Simulation summary

We ran PBE on a (100)-oriented surface of ordered Zr₀.₅Hf₀.₅O₂ (space group I4̄m2, no. 119) (slab thickness = 8.0 Å) and found that its electron affinity is 2.8 eV. We ran PBE on a nanosheet of ordered W₀.₅Mo₀.₅Se₂ and found that its electron affinity is 3.8 eV. When a (112̄0)-oriented surface of Cd₂AsBr (space group P3m1, no. 156) (slab thickness = 6.2 Å) is calculated with PBEsol, the electron affinity is 4.7 eV. When a (001)-oriented surface of β-RuP₄ (slab thickness = 11.7 Å) is calculated with PBE, the electron affinity is 4.7 eV. We ran PBE+D3 on a (112̄0)-oriented surface of LiMgH₃ (space group R3c, no. 161) (slab thickness = 7.4 Å) and found that its electron affinity is 2.5 eV. We ran r2SCAN on a (001)-oriented surface of scheelite-type SrMoO₄ (space group I4₁/a, no. 88) (slab thickness = 6.1 Å) and found that its electron affinity is 3.0 eV. When the (0001) surface of InCu3O2 (space group R-3m) (13.0 Å film) is calculated with r2SCAN, the electron affinity is 4.0 eV. When a sheet of InGaS2 (space group R3m) (3 layers) is calculated with HSE06@PBE (remark: doubtful), the electron affinity is 4.8 eV. When a (100)-oriented surface of LaLuO₃ (space group P2₁/m, no. 11) (slab thickness = 11.9 Å) is calculated with PBEsol, the electron affinity is 2.0 eV. Experimentally, Al2O3 (phase not stated) has an electron affinity of 1.92 eV. When a (112̄0)-oriented surface of Al₂O₃ (space group R3̄, no. 148) (slab thickness = 9.6 Å) is calculated with PBEsol, the electron affinity is 3.7 eV. We ran r²SCAN+D3(BJ) on a nanosheet of ordered Hf₀.₅Ti₀.₅SSe (space group P2/m, no. 10) (1 ML) and found that its electron affinity is 5.5 eV. In the lab, SnSe (orthorhombic (GeS-type, Pnma)) shows an electron affinity of 4.03 eV ((100) face, photoemission plus optical absorption). When a (001)-oriented surface of rock-salt SnSe (slab thickness = 11.9 Å) is calculated with HSE06, the electron affinity is 3.5 eV. When the (110) surface of rock-salt MgSe (space group Fm-3m) (5.8 Å film) is calculated with HSE06, the electron affinity is 4.1 eV. When a sheet of Pt4S4Te3Se is calculated with optB88-vdW (remark: doubtful), the electron affinity is 5.5 eV. When the (001) surface of karrooite (MgTi2O5) (space group Cmcm) (5.1 Å film) is calculated with rev-vdW-DF2, the electron affinity is 3.6 eV. When a nanosheet of GeC (space group P6̄m2, no. 187) (3L) is calculated with LDA, the electron affinity is 3.8 eV. We ran PBEsol on a (112̄0)-oriented surface of MgZrN₂ (space group R3̄m, no. 166) (slab thickness = 8.0 Å) and found that its electron affinity is 2.8 eV. When a (100)-oriented surface of Rb₂S₃ (space group Cmc2₁, no. 36) (slab thickness = 11.3 Å) is calculated with HSE06@PBE, the electron affinity is 2.7 eV. We ran r2SCAN on a nanosheet of Ge₄H (Br substitution at the outermost H sites) and found that its electron affinity is 5.6 eV. Measurements on CuGaSe2 (I-42d) find an electron affinity of 4 eV. We ran LDA on a (110)-oriented surface of chalcopyrite CuGaSe₂ (slab thickness = 7.9 Å) and found that its electron affinity is 4.2 eV. When a sheet of BiSb3Se2Te4 (space group Pm) (2 layers) is calculated with rSCAN (remark: doubtful), the electron affinity is 4.1 eV. When a slab cut parallel to the (001) plane of MgO (with a thickness of about 8 Å) is calculated with PBE+D3, the electron affinity is 1.5 eV. We ran LDA on a (100)-oriented surface of Cu₃In₂AlO₆ (space group C2/m, no. 12) (slab thickness = 21.4 Å) and found that its electron affinity is 6.0 eV. We ran PW91 on a nanosheet of ordered In₀.₅Al₀.₃₇₅Ga₀.₁₂₅Se₀.₅Te₀.₅ (remark: doubtful) and found that its electron affinity is 4.6 eV.